DFT results

CuAu-ordered GaAlAs2 / PBEsol / a-axis lattice constant 4.013 Å / lattice constant c 5.663 Å / mass per unit volume 4.489 g cm⁻³ / mean NN distance 2.455 Å
bixbyite In2O3 (space group Ia-3) / r²SCAN (remark: doubtful: it includes the strain energy of another functional's geometry) / formation energy -1.9 eV atom⁻¹ [expt.: formation enthalpy = -925.8 kJ/mol (298 K, Kubaschewski thermochemical tables)]
SnS2, sheet / rSCAN / me* 0.38 m_0
Zr2SiN3 (space group P-3m1, #164) / PBE (remark: doubtful: the average over energy may be far from the value at the Fermi level itself, and can even change the other way) / D(E) averaged from about 0.2 eV below to about 0.2 eV above EF 0.344 states/eV per atom
Si2GeO6 (space group C2, #5), +0.8% biaxial strain parallel to (010) / PBE (remark: without LO-TO splitting) / highest Γ-point phonon frequency 1087 cm⁻¹
KMgAs (space group P4/nmm, #129), under biaxial strain of +3% in the (100) plane, other dimensions fixed / PBE / lowest Γ-point phonon frequency excluding acoustic modes (imaginary reported as negative) 89.30 cm⁻¹
NaFeO2 (sodium ferrite) (space group C2/m, #12) / PBEsol / highest spin moment of any atom 3.592 Bohr magnetons [expt.: NaFeO2 (β, Pna21): ordered moment = 4.2 μB (for Fe, 290 K)]
MgSnGe2N4 (space group Cm, #8), under 10 GPa / PBEsol / me* 0.57 m_0
W2CoNi (space group Fm-3m, #225), under 6 GPa / r²SCAN / D(E) averaged from about 0.2 eV below to about 0.2 eV above EF 1.460 states/eV per atom
cotunnite-type strontium dihydride / SevenNet-0 (machine-learned potential) / cell volume per atom 15 A^3/atom [expt.: volume = 14.93 Å³/atom (293 K, diffraction)]
InAlP2 (space group P3m1, #156), +1% biaxial strain parallel to (0001) / PBE / cell volume per atom 24 A^3/atom
Cr2WHfN4 (space group P3m1, #156) / PW91 (remark: doubtful) / D(E) averaged from about 0.4 eV below to about 0.4 eV above EF 0.524 states/eV per atom
InGaAl2O6 (space group Cm), -1.5% biaxial strain in the (100) plane / PBE / a-axis lattice constant 12.68 Å / b 3.048 Å / lattice constant c 5.860 Å / mass per unit volume 5.025 g cm⁻³ / mean NN distance 1.857 Å / distance from oxygen to the closest atom in its first coordination shell 1.763 Å
Ag5CuIn2 (space group Pmm2, #25), +1% [010] uniaxial strain / PET-OMAD-S (machine-learned potential) / E_strain 0.222 meV per atom / uniaxial stress (+ tensile, − compressive) 0.319 GPa
cubic CsSnCl3 (space group Pm-3m) / MS2 / cell volume per atom 34 A^3/atom [expt.: volume = 33.35 Å³/atom (diffraction)]
HfTiC (space group R3m), +1.5% biaxial strain in the (10-10) plane / PET-OMAD-S (machine-learned potential) / cell volume per atom 15 A^3/atom